Formula	Symmetry	measured	Theory	Formation energy [eV per atom]
Ba2GdInTe5	Cmc21	-	HSE	-1.52
half-Heusler ZrNiSn	F-43m	-	BEEF-vdW, with its ensemble's spread	-0.64
scheelite CaWO4	-	formation enthalpy -387 kcal/mol, or -2.8 eV/atom (298 K)	PBE+U	-2.76
cubic OsTe2	Pa-3	-	GGA-PBEsol	-0.10
tetragonal ZrGeO4	I4_1/a	-	revTPSS	-2.60
orthorhombic KH3Se2O6	Pbcn	formation enthalpy -1329.1 kJ/mol, or -1.1479 eV/atom (polycrystal, 298.15 K, solution calorimetry)	r2SCAN+rVV10	-1.13
AlB2-type NbB2	-	formation enthalpy -181 kJ/mol (298 K, direct synthesis calorimetry)	HSE	-0.81
Magnéli phase V5O9	-	formation enthalpy -3380.4 kJ/mol (298 K)	vdW-DF-cx	-2.48